wurtzite AlN [P6_3mc, No. 186] (ε_biax = -2.4% in the (0001) plane) was studied in AM05, where its atomic volume equals 10.1 Å³ per atom. Experiment gives unstrained AlN (P63mc) a volume of 10.43 Å³/atom (diffraction).
Ca2AsH [P-6m2] (at 6 GPa) was studied in DFT-LDA, where its atomic volume equals 23.6 Å³ per atom.
CSi3 [P3, No. 143] was studied in GFN1-xTB (tight binding), where its atomic volume equals 15.9 Å³ per atom.
Within DFT (PBE), Co2ZrSi6 [P-3m1, No. 164] (ε_biax = +1% in the (11-20) plane) is found to have an atomic volume of 14.9 Å³ per atom.
BaTiS3 [Pm-3m, No. 221] was studied in DFT (PBE), where its atomic volume equals 22.6 Å³ per atom. In the lab, BaTiS3 (P63/mmc) shows a volume of 22.92 Å³/atom (diffraction).
Sn2GePb5 [P3m1, No. 156] (-0.75% [0001] uniaxial strain) was studied in DFT (PBEsol), where its atomic volume equals 37.0 Å³ per atom.
Within PET-OMat-S (machine-learned potential), Ga8N5P3 [P3m1, No. 156] is found to have an atomic volume of 14.8 Å³ per atom.
HfCo2Si [P4/mmm, No. 123] was studied in CHGNet 0.3.0 (machine-learned potential) (remark: doubtful: it relaxed to a cell whose proportions differ from the given one's by over 8%), where its atomic volume equals 13.2 Å³ per atom.